DFT results

At the SevenNet-l3i5 (machine-learned potential) level, CuAlSe2 (space group R-3m) shows a bulk modulus of 62 GPa. Experiment gives CuAlSe2 (chalcopyrite, I-42d) a bulk modulus of 84 GPa.
According to PET-OMAD-S (machine-learned potential), trigonal SrMg₂As₂ (space group #164) has a mean lattice thermal conductivity at 300 K of 6.419 W/(m K), a lattice thermal conductivity across the c axis at 300 K of 6.451 W/(m K), a lattice thermal conductivity along the c axis at 300 K of 6.353 W/(m K) and a mean lattice thermal conductivity at 300 K with a single isotope of each element of 6.481 W/(m K).
At the r²SCAN level, gamma-TiAl (space group #123) (remark: without LO-TO splitting) shows a highest zone-center phonon of 310 cm-1.
At the optB88-vdW level, hexagonal BN (space group #187) (-3% (0001) biaxial strain) shows a computed smallest direct gap of 4.717 eV. Measurements on BN (hexagonal (h-BN), P63/mmc) find a smallest direct gap of 6.4 eV (film, 300 K, photocurrent spectroscopy).